| compound | space group | system | observed | theory | remark | result |
|---|---|---|---|---|---|---|
| Na<sub>3</sub>AuS<sub>2</sub> (sodium gold sulfide) | R32 | on the lattice of Ag3AuS2 | - | r2SCAN | - | harmonic mean of the directional hole effective masses 1.375 m_0 |
| Mo<sub>2</sub>SnS<sub>6</sub> (molybdenum tin sulfide) | P3m1 | - | - | TASK | doubtful: the gap is so narrow that the bands may be inverted | electron band mass 0.76 m_0 |
| OsCl<sub>4</sub> (osmium chloride) | Cmmm | +2% biaxial strain in the (001) plane | - | PET-OMat-S+D3(BJ) (machine-learned potential) | - | V/N 24 Å^3/atom |
| SrPd2Si2 | P4/nmm | - | - | PBEsol | - | elastic constant C<sub>33</sub> 154.0 GPa; elastic constant C<sub>44</sub> 55.12 GPa; ν<sub>H</sub> 0.333; longitudinal wave speed c<sub>L</sub> in a polycrystal 4.952 km s⁻¹; transverse wave speed c<sub>T</sub> in a polycrystalline solid 2.479 km s⁻¹; Debye temperature (elastic) 315.6 K |
| SrSi4O9 | P-6c2 | on the lattice of BaSi4O9 | - | PBEsol | - | Voigt–Reuss–Hill shear modulus 68.76 GPa; Young's modulus (Voigt–Reuss–Hill average) 173.8 GPa; elastic constant C<sub>11</sub> 200.8 GPa; elastic constant C<sub>12</sub> 57.11 GPa; elastic constant C<sub>13</sub> 81.32 GPa |
| fluorite-type SnO<sub>2</sub> | - | - | SnO2 (P42/mnm): Young's modulus = 262 GPa (single crystal, Voigt-Reuss-Hill average of ultrasonic elastic constants), Poisson's ratio = 0.29 (298 K); SnO2 (rutile, P42/mnm): shear modulus = 101.8 GPa | PBEsol | - | Voigt–Reuss–Hill shear modulus 63.06 GPa; Young's modulus (Voigt–Reuss–Hill average) 171.9 GPa; elastic constant C<sub>11</sub> 507.5 GPa; elastic constant C<sub>12</sub> 59.17 GPa; elastic constant C<sub>44</sub> 16.67 GPa; ν<sub>H</sub> 0.363 |
| Zn<sub>2</sub>GeAs<sub>3</sub> | Cm | on the lattice of Zn2SnAs3 | - | r2SCAN | - | avg. NN distance r<sub>NN</sub> 2.487 angstrom; mean distance between the germanium site and the 4 closest atoms 2.504 angstrom |
| cubic Li<sub>2</sub>S | - | - | bulk modulus = 52 GPa | MACE-MPA-0 (machine-learned potential) | - | compression modulus 38 GPa |
| LuVF<sub>6</sub> (lutetium vanadium fluoride) | Fm-3m | - | - | PBEsol+DMFT | - | max. long-lived d moment (PM state) 1.964 μB; maximum equal-time d-shell moment 2.080 μB |
| Cs<sub>2</sub>RbFe<sub>2</sub>F<sub>7</sub> (cesium rubidium iron fluoride) | I4/mmm | - | - | r2SCAN | - | max. atomic spin moment m<sub>s</sub> 3.680 μB |
| BaZn2 | Imma | - | - | HLE17 | - | calculated band gap 0.0 eV |
| LaNi<sub>7</sub>O<sub>12</sub> (lanthanum nickel oxide) | Im-3 | on the lattice of LuNi7O12 | - | PBEsol+DMFT | - | max. long-lived d moment (PM state) 1.105 μB; maximum equal-time d-shell moment 1.425 μB |
| Ba<sub>3</sub>HfMn<sub>2</sub>O<sub>9</sub> (barium hafnium manganese oxide) | P-3m1 | - | - | DD-r2SCANH | - | calculated E<sub>g</sub> (direct) 2.715 eV; max. atomic spin moment m<sub>s</sub> 2.892 μB |
| pyrochlore PbSnO<sub>3</sub> | - | - | - | PBEsol | - | mean density of states in a window of roughly ±0.4 eV centred on E<sub>F</sub> 0.668 states/eV per atom |
| SnSeS | P3m1 | - | - | r2SCAN+D3(BJ) | - | a-axis lattice constant 3.742 angstrom; lattice parameter c 24.34 angstrom; calculated density 5.170 g/cm3; avg. NN distance r<sub>NN</sub> 2.633 angstrom |
| Bi<sub>2</sub>Se<sub>3</sub> (bismuth selenide) | P31c | - | Bi2Se3 (trigonal, R-3m): electron mass = 0.15 m_e (density-of-states) | r2SCAN | - | electron band mass 0.25 m_0 |
| HfWO<sub>4</sub> (hafnium tungsten oxide) | P4/nmm | -1% biaxial strain in the (001) plane | - | PET-OMat-S (machine-learned potential) | - | V/N 11 Å^3/atom |
| intermetallic Co<sub>3</sub>Cu | P6<sub>3</sub>/mmc | - | - | TPSS | - | formation energy from the elements 0.1 eV atom⁻¹ |
| Ga<sub>2</sub>B<sub>2</sub>N<sub>3</sub>P | R3m | - | - | PBEsol | - | formation energy from the elements -0.5 eV atom⁻¹ |
| LaGe | Cmcm | - | - | PBEsol | - | compression modulus 68 GPa |
| Ga<sub>2</sub>Al<sub>2</sub>BAs<sub>5</sub> | R3m | -2.4% uniaxial strain along [0001] | - | GFN1-xTB (tight binding) | - | V/N 21 Å^3/atom |
| PbSrPBr | R3m | on the lattice of BaSrPBr | - | r2SCAN | - | elastic constant C<sub>33</sub> 16.15 GPa; elastic constant C<sub>44</sub> 9.66 GPa; ν<sub>H</sub> 0.202; longitudinal wave speed c<sub>L</sub> in a polycrystal 2.472 km s⁻¹; transverse wave speed c<sub>T</sub> in a polycrystalline solid 1.511 km s⁻¹; Debye temperature (elastic) 152.2 K |
| Sn3CGe2 | P-4m2 | - | - | r2SCAN | - | a-axis lattice constant 4.069 angstrom; lattice parameter c 17.44 angstrom; calculated density 5.905 g/cm3; avg. NN distance r<sub>NN</sub> 2.461 angstrom; distance from tin to the closest atom in its first coordination shell 2.332 angstrom; d<sub>max</sub> from Sn to its first coordination shell 2.599 angstrom |
| intermetallic Fe<sub>2</sub>Pd<sub>8</sub>Co | C2/m | - | - | PBEsol | - | V/N 14 Å^3/atom |
| Ag3AuHg2O8 | P-1 | +1% uniaxial strain along [100] | - | PBEsol | - | V/N 13 Å^3/atom |
| V2MoTiN4 | P-6m2 | - | - | r2SCAN | - | V/N 9 Å^3/atom |
| CaPb<sub>2</sub>SnTe<sub>3</sub>S | Pm | - | - | r2SCAN | - | V/N 32 Å^3/atom |
| Zr<sub>4</sub>SnC<sub>2</sub>Se | P-6m2 | -2.25% biaxial strain in the (0001) plane | - | SevenNet-l3i5 (machine-learned potential) | - | V/N 17 Å^3/atom |
| RuTe<sub>5</sub> (ruthenium telluride) | Cmmm | - | - | r2SCAN | - | formation energy from the elements 0.1 eV atom⁻¹ |
| C<sub>5</sub>H<sub>13</sub>Cl<sub>3</sub>N<sub>2</sub>Zn | P2<sub>1</sub> | at 4 GPa | - | DD-PBE0 | - | calculated band gap 8.6 eV |
| intermetallic LiCuAg<sub>3</sub>Zn<sub>4</sub> | Imm2 | +1% biaxial strain in the (010) plane | - | PET-OMat-S (machine-learned potential) | - | elastic strain energy 1.197 meV atom⁻¹; mean in-plane stress (negative in compression) 1.253 GPa |
| MgCdCo<sub>2</sub>O<sub>4</sub> (magnesium cadmium cobalt oxide) | Cmmm | - | - | PET-OMat-S (machine-learned potential) | without LO-TO splitting | maximum zone-center phonon frequency (no LO-TO splitting) 530 cm⁻¹ |